1. LuAu3Al7 (R-3c), under uniaxial strain of -1% in the [11-20] direction: DFT-r2SCAN lattice constant a 8.017 Å, lattice constant c 20.93 Å, density 8.222 g/cm³, mean distance to the nearest neighbour 2.622 Å, shortest distance from Lu to its first shell of neighbours 3.197 Å, longest distance from Lu to its first shell of neighbours 3.353 Å [expt.: unstrained LuAu3Al7 (R-3c): a = 7.991, c = 20.913 Å (diffraction)]
2. LaYSc2O6 (Pm): DFT-PBE lattice constant a 6.162 Å, lattice constant b 3.639 Å, lattice constant c 6.199 Å, density 4.955 g/cm³, mean distance to the nearest neighbour 2.129 Å, β of the conventional cell 94.15 °